First-principles data

Within HSEsol, EuKS4Si [#4] is found to have a calculated VBM–CBM gap of 1.09 eV. In experiments on EuKS4Si (P21), the band gap is 1.72 eV.